{"compound": "RbAuI3", "space_group": "C2/m", "method": "GGA-PBEsol", "energy of formation [eV/atom]": -0.66}
{"compound": "Tl2CdSnSe4", "space_group": "I-42m", "method": "vdW-DF-cx", "volume [Å³/atom]": 27.2}
{"compound": "V4Ba3O13", "space_group": "C2/c", "method": "BLYP", "remark": "it relaxed far from the starting structure; of the electrons alone, at long wavelengths", "refractive index": 1.82, "birefringence": 0.0475}
{"compound": "hcp Tc", "space_group": "P63/mmc", "expt.": "shear modulus 123 GPa (hcp, polycrystal, 298 K), Young's modulus 322 GPa (hcp), Poisson's ratio 0.31 (hcp)", "method": "MS2", "isotropic shear modulus [GPa]": 136, "isotropic Young's modulus [GPa]": 359, "isotropic Poisson's ratio": 0.317, "elastic constant C11 [GPa]": 523, "elastic constant C12 [GPa]": 260, "elastic constant C13 [GPa]": 196}
{"compound": "rock-salt SrSe", "space_group": "Fm-3m", "expt.": "volume 30.23 Å³/atom (diffraction)", "method": "r2SCAN0", "volume [Å³/atom]": 30.6}
{"compound": "Fe2P-type Pt2Ge", "method": "r2SCANh", "volume [Å³/atom]": 15.3}
{"compound": "Nb4GaS8", "space_group": "F-43m", "method": "BEEF-vdW", "net moment [μB/atom]": 0.00}
{"compound": "hexagonal WC", "expt.": "formation enthalpy -9.67 kcal/mol (α, 298.15 K)", "method": "revPBE", "energy of formation [eV/atom]": -0.11}
{"compound": "fcc Ca", "expt.": "volume 43.93 Å³/atom (298 K, diffraction)", "method": "r2SCAN, at 300 K with vibrations", "volume [Å³/atom]": 43.9}
{"compound": "Hg2Pt", "space_group": "P4/mmm", "expt.": "Debye temperature 167 K (tetragonal, from two-phase Hg63Pt37 sample, Mössbauer recoil-free fraction)", "method": "PBE0", "Debye temperature [K]": 182}
{"compound": "beta-K2SO4", "method": "r2SCAN+D4", "remark": "the highest polar mode's", "TO phonon at Γ [cm⁻¹]": 1168}
{"compound": "ZnSb2O6", "space_group": "P42/mnm", "system": "on the r2SCAN structure", "expt.": "band gap 3.35 eV (powder, UV-vis diffuse reflectance)", "method": "HSE06 with spin-orbit coupling", "calculated band gap [eV]": 2.77}
{"compound": "La4Ni3O10", "space_group": "Cmce", "method": "r2SCAN+D3", "calculated band gap [eV]": 0.00}
{"compound": "AlAgTe2", "space_group": "I-42d", "expt.": "a = 6.309, c = 11.85 Å (chalcopyrite, 298 K)", "method": "r²SCAN", "lattice constant a [Å]": 6.377, "lattice constant c [Å]": 12.079}
{"compound": "OsO4", "space_group": "C2/c", "expt.": "OsO4 (C2): volume 16.43 Å³/atom (diffraction)", "method": "r2SCAN0", "volume [Å³/atom]": 16.2}
{"compound": "β-FeB", "space_group": "Pnma", "expt.": "ordered moment 1.1 μB (for Fe, 4 K, magnetisation)", "method": "GGA-PBE", "spin moment of Fe [μB]": 1.20}
{"compound": "zinc blende AgI", "expt.": "static permittivity 7 (zinc blende)", "method": "r2SCAN+rVV10", "static permittivity": 6.3}
{"compound": "rock salt YS", "expt.": "a = 5.466 Å", "method": "r2SCAN+D3", "lattice constant a [Å]": 5.498}
{"compound": "antifluorite Na2S", "space_group": "Fm-3m", "expt.": "bulk modulus 49.4 GPa (antifluorite)", "method": "PBE0", "bulk modulus [GPa]": 30}
{"compound": "K2CrO4", "space_group": "Pnma", "expt.": "a = 5.92 Å (oP28, on the paper's own axes)", "method": "r2SCAN0", "lattice constant a [Å]": 7.596, "lattice constant b [Å]": 5.836, "lattice constant c [Å]": 10.310}
{"compound": "KAsSe2", "space_group": "Cc", "system": "on the r2SCAN+rVV10 structure", "method": "B3LYP", "calculated least direct gap [eV]": 2.78}
{"compound": "spinel Cr2HgS4", "expt.": "a = 10.256 Å (normal cubic spinel, 300 K, powder XRD)", "method": "r2SCAN0", "lattice constant a [Å]": 10.275}
{"compound": "Ti2Na2Sb2O", "space_group": "I4/mmm", "expt.": "volume 20.40 Å³/atom (diffraction)", "method": "RPBE", "volume [Å³/atom]": 21.5}
{"compound": "NiLa", "space_group": "Cmcm", "expt.": "a = 3.907, b = 10.81, c = 4.396 Å (on the paper's own axes)", "method": "revPBE", "lattice constant a [Å]": 3.894, "lattice constant b [Å]": 11.028, "lattice constant c [Å]": 4.414}